Formula, Space group, Functional, Volume by the RPA [Å³ per atom], expt.
BeB4O6(OH)2, P2_1, the RPA on the volume (on r2SCAN's orbitals), 6.88, -
Cs2AgI, Fm-3m, the RPA on the volume (on r2SCAN's orbitals), 45.08, -
BiInO3, Pna21, the RPA on the volume (on r2SCAN's orbitals), 14.03, volume = 13.99 Å³/atom (diffraction)
HfOS, P2_13, the RPA on the volume (on r2SCAN's orbitals), 15.06, -
Li2HfTeO6, R3, the RPA on the volume (on r2SCAN's orbitals), 10.50, -
trigonal silver fulminate (AgCNO), -, the RPA on the volume (on r2SCAN's orbitals), 16.38, volume = 16.27 Å³/atom (diffraction)
Al2GeO5, Pnnm, the RPA on the volume (on r2SCAN's orbitals), 11.38, -
MoTcC2, R-3m, the RPA on the volume (on r2SCAN's orbitals), 10.08, -